We ran r²SCAN on In4NAs3 [P3m1] (+3% uniaxial strain along [0001]) and found that its a is 4.095 angstrom, its cell length c is 13.99 angstrom, its density is 5.705 g/cm3, its average nearest-neighbor distance is 2.471 angstrom, its d_min(N–first shell) is 2.184 angstrom and its longest N–X distance (X = first-shell neighbor) is 2.426 angstrom. When ZrCuAl [Imma] (-1.5% uniaxial strain along [010]) is calculated with r²SCAN, the a is 5.131 angstrom, the b is 5.165 angstrom, the cell length c is 7.258 angstrom, the density is 6.276 g/cm3, the average nearest-neighbor distance is 2.715 angstrom and the d_min(Cu–first shell) is 2.566 angstrom. We ran r²SCAN on Hf10Ga6N [P-31m] and found that its a is 7.924 angstrom, its cell length c is 5.655 angstrom, its density is 11.97 g/cm3 and its average nearest-neighbor distance is 2.576 angstrom. We ran r²SCAN on Mg2Cu4SiGeS6Se2 [Cm] (at 5 GPa) and found that its a is 10.22 angstrom, its b is 7.619 angstrom, its cell length c is 7.621 angstrom, its density is 4.216 g/cm3, its average nearest-neighbor distance is 2.232 angstrom and its d_min(Mg–first shell) is 2.398 angstrom. When Sn2MgO3 [Pmn2_1] (-1% biaxial strain in the (001) plane) is calculated with r²SCAN, the a is 3.297 angstrom, the b is 4.788 angstrom, the cell length c is 14.37 angstrom, the density is 4.535 g/cm3, the average nearest-neighbor distance is 1.990 angstrom and the d_min(Mg–first shell) is 1.905 angstrom. We ran HSE06+D3 on HgGaCl4 [P-1] (-1.2% uniaxial strain along [100]) and found that its a is 6.467 angstrom, its b is 6.727 angstrom, its cell length c is 9.455 angstrom, its density is 3.906 g/cm3, its average nearest-neighbor distance is 2.238 angstrom and its d_min(Hg–first shell) is 2.506 angstrom. We ran r2SCAN+D3(BJ) on InSbSeTe2 [R3m] (at 6 GPa) and found that its a is 4.071 angstrom, its cell length c is 27.77 angstrom, its density is 7.133 g/cm3, its average nearest-neighbor distance is 2.862 angstrom, its d_min(Te–first shell) is 2.826 angstrom and its longest Te–X distance (X = first-shell neighbor) is 2.907 angstrom. When Cu2InGa4 [C2/m] (+3% biaxial strain in the (100) plane) is calculated with r²SCAN, the a is 8.067 angstrom, the b is 5.260 angstrom, the cell length c is 6.313 angstrom, the density is 6.941 g/cm3, the average nearest-neighbor distance is 2.546 angstrom and the d_min(Ga–first shell) is 2.480 angstrom. When 6H-SiC [P6_3mc] is calculated with HSE, the a is 3.072 angstrom, the cell length c is 15.07 angstrom, the density is 3.244 g/cm3, the average nearest-neighbor distance is 1.881 angstrom, the d_min(Si–first shell) is 1.880 angstrom and the longest Si–X distance (X = first-shell neighbor) is 1.889 angstrom. Experiment gives it a = 3.081, c = 15.092 Å (6H) and a density of 3210 kg/m³ (6H, 300 K). When Fe3CoNi8 [Cmmm] (+1% biaxial strain in the (001) plane) is calculated with GGA-PBEsol, the a is 4.962 angstrom, the b is 14.88 angstrom, the cell length c is 3.473 angstrom, the density is 9.017 g/cm3, the average nearest-neighbor distance is 2.463 angstrom and the d_min(Fe–first shell) is 2.461 angstrom. We ran r²SCAN on Ba2Au6SiGe [P4mm] (at 4 GPa) and found that its a is 6.349 angstrom, its cell length c is 5.461 angstrom, its density is 11.75 g/cm3, its average nearest-neighbor distance is 2.635 angstrom, its d_min(Si–first shell) is 2.418 angstrom and its longest Si–X distance (X = first-shell neighbor) is 2.481 angstrom. When BaLa2MnS5 [I4/mcm] (spins ferromagnetic) is calculated with r²SCAN, the a is 8.017 angstrom, the cell length c is 13.81 angstrom, the density is 4.717 g/cm3 and the average nearest-neighbor distance is 2.639 angstrom. Measurements on BaLa2MnS5 (I4/mcm) find a = 7.973, c = 13.818 Å (diffraction). When Rb4BeAsP [R3m] is calculated with HSE, the a is 5.891 angstrom, the cell length c is 26.28 angstrom, the density is 2.880 g/cm3 and the average nearest-neighbor distance is 2.860 angstrom. We ran r²SCAN on Al4CO4 [Cmc21] (+0.5% uniaxial strain along [001]) and found that its a is 5.729 angstrom, its b is 8.517 angstrom, its cell length c is 9.136 angstrom, its density is 2.741 g/cm3, its average nearest-neighbor distance is 1.799 angstrom and its d_min(C–first shell) is 1.898 angstrom. Experimentally, Al4CO4 (Cmc21) has a = 5.76, b = 8.537, c = 9.121 Å (diffraction, on the paper's own axes). We ran r²SCAN on beta-Mg2P2O7 and found that its a is 6.437 angstrom, its b is 8.264 angstrom, its cell length c is 4.499 angstrom, its density is 3.178 g/cm3, its average nearest-neighbor distance is 1.619 angstrom and its conventional unit-cell parameter β is 103.6 deg. Experiment gives Mg2P2O7 (monoclinic, P21/c) a density of 3.06 g/cm³. When PdPt2NiGe2 [P3m1] (-1.5% uniaxial strain along [1-100]) is calculated with r²SCAN, the a is 3.970 angstrom, the cell length c is 6.540 angstrom, the density is 12.89 g/cm3, the average nearest-neighbor distance is 2.436 angstrom, the d_min(Pt–first shell) is 2.461 angstrom and the longest Pt–X distance (X = first-shell neighbor) is 3.013 angstrom. We ran r²SCAN on Ti3NbAl8 [Cm] (-1% uniaxial strain along [010]) and found that its a is 7.841 angstrom, its b is 7.889 angstrom, its cell length c is 6.396 angstrom, its density is 3.988 g/cm3, its average nearest-neighbor distance is 2.716 angstrom and its d_min(Ti–first shell) is 2.712 angstrom. We ran r2SCAN+D3(BJ) on Na2La2SbCl5 [I4/mmm] (at 0.5 GPa) and found that its a is 6.099 angstrom, its cell length c is 17.69 angstrom, its density is 3.143 g/cm3, its average nearest-neighbor distance is 2.870 angstrom, its d_min(La–first shell) is 2.739 angstrom and its longest La–X distance (X = first-shell neighbor) is 3.050 angstrom. We ran r²SCAN on Hf4FeCuP2 [Pm] (+1% uniaxial strain along [001]) and found that its a is 5.164 angstrom, its b is 3.554 angstrom, its cell length c is 7.514 angstrom, its density is 11.41 g/cm3, its average nearest-neighbor distance is 2.469 angstrom and its d_min(Hf–first shell) is 2.572 angstrom. We ran GGA-PBEsol on In4NSb3 [I222] (at 2 GPa) and found that its a is 3.266 angstrom, its b is 7.634 angstrom, its cell length c is 14.63 angstrom, its density is 7.637 g/cm3, its average nearest-neighbor distance is 2.506 angstrom and its d_min(Sb–first shell) is 2.912 angstrom. We ran r²SCAN on ordered Al0.5Ga0.5 [R-3m] (-0.5% biaxial strain in the (0001) plane) and found that its a is 2.916 angstrom and its longest Ga–X distance (X = first-shell neighbor) is 2.916 angstrom. We ran r²SCAN on MnRh2TeO8 [P2/m] and found that its a is 4.479 angstrom, its b is 6.144 angstrom, its cell length c is 4.587 angstrom, its density is 6.794 g/cm3, its average nearest-neighbor distance is 1.939 angstrom and its conventional unit-cell parameter β is 90.90 deg. We ran r²SCAN on Nb3MoN3 [Immm] and found that its a is 4.368 angstrom, its b is 4.373 angstrom, its cell length c is 8.509 angstrom, its density is 8.514 g/cm3 and its average nearest-neighbor distance is 2.149 angstrom. We ran HSE on SbAs3Te6 [P2_1/m] (+1.2% biaxial strain in the (001) plane) and found that its a is 12.02 angstrom, its b is 4.121 angstrom, its cell length c is 13.60 angstrom, its density is 5.703 g/cm3, its average nearest-neighbor distance is 2.717 angstrom and its d_min(Te–first shell) is 2.598 angstrom. We ran r²SCAN on Ru5NiSi6 [C2/m] (+1% uniaxial strain along [010]) and found that its a is 12.20 angstrom, its b is 4.157 angstrom, its cell length c is 7.061 angstrom, its density is 8.260 g/cm3, its average nearest-neighbor distance is 2.477 angstrom and its d_min(Ni–first shell) is 2.458 angstrom. When SeO2 [Pmc2_1] (-2% biaxial strain in the (010) plane) is calculated with HSE06+D3, the a is 4.969 angstrom, the b is 4.559 angstrom, the density is 4.255 g/cm3, the average nearest-neighbor distance is 1.675 angstrom, the d_min(O–first shell) is 1.619 angstrom and the longest O–X distance (X = first-shell neighbor) is 1.786 angstrom. In the lab, unstrained SeO2 (selenolite, tetragonal, P42/mbc) shows a density of 4.161 g/cm³ (299 K, X-ray diffraction). When Cr5NiTe8 [P2/m] (-0.5% biaxial strain in the (001) plane) is calculated with GGA-PBEsol, the a is 6.711 angstrom, the b is 3.872 angstrom, the cell length c is 11.80 angstrom, the density is 7.255 g/cm3, the average nearest-neighbor distance is 2.659 angstrom and the d_min(Ni–first shell) is 2.639 angstrom. When Cd2Sn3ZnO6 [P4mm] is calculated with r2SCAN+rVV10, the a is 3.903 angstrom, the cell length c is 12.16 angstrom, the density is 6.652 g/cm3 and the average nearest-neighbor distance is 2.150 angstrom. We ran GGA-PBEsol on FeCo4Ni8 [C2/m] (at 8 GPa) and found that its a is 7.707 angstrom, its b is 3.420 angstrom, its cell length c is 10.02 angstrom, its density is 9.605 g/cm3, its average nearest-neighbor distance is 2.412 angstrom and its d_min(Fe–first shell) is 2.423 angstrom. When Ag3GeS4 [Pmn2_1] is calculated with r²SCAN, the a is 7.781 angstrom, the b is 6.883 angstrom, the cell length c is 6.653 angstrom, the density is 4.889 g/cm3, the average nearest-neighbor distance is 2.332 angstrom and the d_min(Ge–first shell) is 2.229 angstrom. We ran r²SCAN on SrPdSn3 [I4mm] and found that its a is 4.833 angstrom, its cell length c is 11.28 angstrom, its density is 6.935 g/cm3 and its average nearest-neighbor distance is 2.829 angstrom. Experiment gives it a = 4.79, c = 11.23 Å (diffraction). When C4O2S4 [P21/c] (at 1.5 GPa) is calculated with HSE06+D3, the a is 3.801 angstrom, the b is 10.56 angstrom, the cell length c is 8.046 angstrom, the density is 2.190 g/cm3, the average nearest-neighbor distance is 1.441 angstrom and the d_min(O–first shell) is 1.211 angstrom. In experiments on C4O2S4 (P21/c), a = 3.932, b = 10.886, c = 8.3 Å (on the paper's own axes).